With r2SCAN, we obtain for PbGe2Si3N8 in Pm a mean distance from the Pb site to its 4 nearest neighbours of 2.091 Å.
Calculations on HgS in I-4m2 with PBEsol yield a volume of 25.5 Å³ per atom. Experimentally, HgS (F-43m) has a volume of 25.05 Å³/atom (diffraction).
Calculations on CO2 (carbon dioxide) in P4_2/mnm with HSE06+D3 (remark: doubtful: two programs disagree under rVV10) yield a lattice constant a of 4.346 Å.
With LDA, we obtain for SnFe3 in Pm-3m a bulk modulus of 193 GPa.
With PBE0@PBE, we obtain for α-zinc phosphide (-1.2% uniaxial strain along [001]) a calculated band gap of 1.65 eV. Experiment gives unstrained Zn3P2 (P42/nmc) a band gap of 1.5 eV (300 K, direct).
With r2SCAN, we obtain for WCo4 in I4/m (remark: doubtful: it includes the strain energy of another functional's geometry) a formation energy of 0.13 eV per atom.
With SCAN, we obtain for Zr2Ta2NbNi in C2/m (remark: doubtful: it includes the strain energy of another functional's geometry) a formation energy of -0.12 eV per atom.
With r²SCAN+SOC, we obtain for Ag8In3Sn in R3m (+3% uniaxial strain along [0001], other dimensions held) a density of states within about 0.4 eV of the Fermi level of 0.342 states/eV per atom.
With LDA, we obtain for HfZr2STe5 in Cm (+1% biaxial strain in the (001) plane) a density of states within about 0.2 eV of the Fermi level of 0.248 states/eV per atom.
With PBEsol, we obtain for PdAg2Se in Cmcm (on the lattice of PdAg2S) a density of states within about 0.2 eV of the Fermi level of 0.173 states/eV per atom.
With r2SCAN, we obtain for Ni3Ag2PtCu9 in Cm (remark: doubtful) a formation energy of 0.11 eV per atom.
Calculations on Ba2SrAl2SnSe9 in P-3m1 with optB88-vdW (remark: doubtful: it includes the strain energy of another functional's geometry) yield a formation energy of -1.13 eV per atom.